According to DFT (r2SCAN), the (101̄1) facet of LuReC₂ (lutetium rhenium carbide) (P6₃/mmc, hexagonal) has an electron work function of 3.0 eV.

At the DFT (r2SCAN) level, Ti₂BC (Cmcm, orthorhombic) shows a magnetic moment per atom of 0.0 Bohr magnetons per atom.

According to r2SCAN with independent particles and r2SCANh's gap, at long wavelengths, W₂₄N₄₇Cl (P1, triclinic) (gap: own, wavelength: 1000, thickness: 500) has a n(0) (IPA) of 2.91 and an independent-particle birefringence Δn in the long-wavelength limit of 0.170.

According to r2SCAN+rVV10, GaTeI (Pnnm, orthorhombic) has a crystal density of 5.18 g/cm3, a decomposition energy (negative if stable) of -29 meV atom⁻¹ and a cohesive energy of 2.81 eV/atom. Measurements on GaTeI (phase not stated) find a density of 4.75 g/cm³.

At the DFT (r2SCAN) level, GdGa₁₅As₁₆ (gadolinium gallium arsenide) (I4̄3m, cubic) (remark: the magnetic order is undecided) shows a site magnetic moment (max.) of 7.02 μ_B, a μ_0M_s of 0.11 T and a ferromagnetic stabilization energy relative to the lowest competing magnetic order of 0.0 meV per magnetic atom.

According to DFT (r2SCAN), the neutral cadmium vacancy (V_Cd) in BaCd₄Al₁₂Te₃Se₆S₁₂ (Fmm2, orthorhombic) (Cd-rich) has an energy of formation of 0.4 eV.

According to DFT (r2SCAN), V₄AlC₃ MAX phase has a crystal density of 5.33 g/cm3, a decomposition energy (negative if stable) of 13 meV atom⁻¹, a cohesive energy of 6.24 eV/atom and a density of states at the Fermi level of 0.39 per eV per atom. Experimentally, it has a density of 5.16 g/cm³ (theoretical density from lattice parameters).

According to r2SCAN+rVV10, NbTe₄ (niobium tetratelluride) (P4/mcc, tetragonal) has a volume of 29 Å³ per atom. Measurements on NbTe4 (P4/mcc) find a volume of 27.67 Å³/atom (diffraction).

According to LDA against the same mixture relaxed again, ThIr2 (Fd-3m) (compare: mixture) has a LDA energy relative to the mixture of competing phases of -37 meV atom⁻¹.

At the DFT (r2SCAN) level, K₂Os₂O₉ (potassium osmium oxide) (P1̄, triclinic) shows a volume of 16 Å³ per atom.

According to r2SCAN+rVV10, Na₂Zn₁₁S₁₂ (sodium zinc sulfide) (P4₂/nmc, tetragonal) has a compression modulus of 74 GPa.

According to RPBE, the (110) surface of Rh2InAl (Fm-3m) (remark: on (110), C nearest to Rh, O to Al, at a higher saddle than the lowest, with the bond at 1.22 Å) has a RPBE energy of the CO₂ dissociation transition state relative to the gas-phase molecule and clean surface of 0.61 eV.